Computed values

We ran GGA-PBEsol on orthorhombic TiPdSi2 in Pmc21, #26 (uniaxially strained by -1.2% along [001]) and found that its mean atomic volume is 14.4 Å^3/atom.
We ran GGA-PBEsol on antiperovskite Cr3GaN and found that its mean atomic volume is 10.8 Å^3/atom.
When cubic WZn3 in Pm-3m, #221 is calculated with GGA-PBE, the mean atomic volume is 14.2 Å^3/atom.
When tetragonal ZnSn3O4 in P4mm, #99 is calculated with PBE+D3(BJ)+U, the mean atomic volume is 17.0 Å^3/atom.
We ran MACE-MPA-0 (machine-learned potential) on orthorhombic ordered Ta0.25Nb0.75O2 in Pmmm, #47 and found that its mean atomic volume is 12.2 Å^3/atom.
We ran GGA-PBEsol on cubic LiPdGa2 in Fm-3m, #225 (5 GPa) and found that its mean atomic volume is 13.5 Å^3/atom. Experimentally, LiPdGa2 (Fm-3m) at ambient pressure has a volume of 13.87 Å³/atom (diffraction).
When Pt2Si3 in P63/mmc is calculated with r²SCAN, the mean atomic volume is 15.9 Å^3/atom.
We ran DFT-LDA on tetragonal CaZrO2I2 in P4mm, #99 (2 GPa) and found that its mean atomic volume is 19.9 Å^3/atom.
When TaNbO5 in P2/m is calculated with GGA-PBEsol, the mean atomic volume is 13.8 Å^3/atom.
When Sn in Ia-3 is calculated with r²SCAN, the mean atomic volume is 32.2 Å^3/atom. When Sn (I41/amd) is measured, the volume is 27.06 Å³/atom (298 K, diffraction).
When orthorhombic ordered In0.5Ga0.5P0.25Sb0.75 in Amm2, #38 (+2.4% biaxial strain parallel to (001)) is calculated with PET-OMat-S (machine-learned potential), the mean atomic volume is 31.4 Å^3/atom.
When Y3Ni3Ga8 in Cm is calculated with GGA-PBE, the mean atomic volume is 17.6 Å^3/atom.
We ran GGA-PBEsol on cubic Cs3Bi in Fm-3m, #225 and found that its mean atomic volume is 48.5 Å^3/atom.
We ran GGA-PBE on tetragonal PbAl2TiO6 in I-42m, #121 (5 GPa) and found that its mean atomic volume is 10.1 Å^3/atom.
We ran GGA-PBE on orthorhombic Tb3Co6Sn5 in Immm, #71 and found that its mean atomic volume is 18.5 Å^3/atom.
We ran optB88-vdW on trigonal Ga2AlAs3 in P3m1, #156 and found that its mean atomic volume is 24.1 Å^3/atom.
We ran optB88-vdW on trigonal ordered SnS0.4Se1.6 in P-3m1, #164 and found that its mean atomic volume is 26.7 Å^3/atom.
When rhombohedral Hf5C2N3 in R-3m, #166 (+1.2% biaxial strain parallel to (0001)) is calculated with GGA-PBE, the mean atomic volume is 12.2 Å^3/atom.
When tetragonal Ti2Ag in I4/mmm, #139 (+1% biaxial strain parallel to (001)) is calculated with rev-vdW-DF2, the mean atomic volume is 17.2 Å^3/atom.
We ran GGA-PBEsol on trigonal Si2CGe in P3m1, #156 (8 GPa) and found that its mean atomic volume is 13.4 Å^3/atom.
We ran GGA-PBEsol on rhombohedral Ti4NbN5 in R-3m, #166 (uniaxially strained by +1.6% along [0001]) and found that its mean atomic volume is 9.6 Å^3/atom.
We ran PET-MAD-S 1.6 (machine-learned potential) on monoclinic In2AlAsSb2 in Pm, #6 and found that its mean atomic volume is 30.8 Å^3/atom.
We ran PET-OMAD-S (machine-learned potential) on monoclinic Cu3PS4 in Pc, #7 and found that its mean atomic volume is 17.3 Å^3/atom. In experiments on Cu3PS4 (Pmn21), the volume is 17.52 Å³/atom (diffraction).
We ran r²SCAN on trigonal ordered In0.5Sc0.5N in P3m1, #156 (P3m1 configuration, 50% heteroatomic pairs) and found that its mean atomic volume is 14.9 Å^3/atom.